Calculated properties

We ran GGA-PBE on NbRuCN in P3m1 and found that its average volume per atom is 10.8 Å^3/atom. We ran r²SCAN on MgZnHfSnO6 in R3 (-1.2% uniaxial strain along [0001]) and found that its average volume per atom is 11.2 Å^3/atom. We ran GGA-PBE on copper (+0.8% biaxial strain in the (001) plane) and found that its average volume per atom is 12.1 Å^3/atom. In the lab, unstrained Cu (Fm-3m) shows a volume of 11.81 Å³/atom (diffraction). When LiAgCl2 in R-3m (-0.8% uniaxial strain along [1-100]) is calculated with SevenNet-l3i5 (machine-learned potential), the average volume per atom is 19.8 Å^3/atom. We ran optB88-vdW on InAl5N5Sb in P3m1 and found that its average volume per atom is 14.3 Å^3/atom. We ran PBE+D3(BJ) on MoReS4 in P-6m2 and found that its average volume per atom is 17.0 Å^3/atom. We ran GGA-PBEsol on titanium aluminum carbide 312 in P63/mmc and found that its average volume per atom is 12.4 Å^3/atom. When SiGe in Cm is calculated with r²SCAN, the average volume per atom is 21.3 Å^3/atom. When Pt2CoRuSi4 in Pm is calculated with PET-OMat-S (machine-learned potential), the average volume per atom is 14.1 Å^3/atom. When YNbO4 in Cmmm (at 5 GPa) is calculated with PET-OMAD-S (machine-learned potential), the average volume per atom is 12.7 Å^3/atom. When YNbO4 (C2/c) at ambient pressure is measured, the volume is 12.22 Å³/atom (diffraction). We ran PBE+U on NaCa3VO6 in R-3c and found that its average volume per atom is 12.4 Å^3/atom. We ran MS2 on monoclinic Cr3Se4 (-1% uniaxial strain along [010]) and found that its average volume per atom is 19.5 Å^3/atom.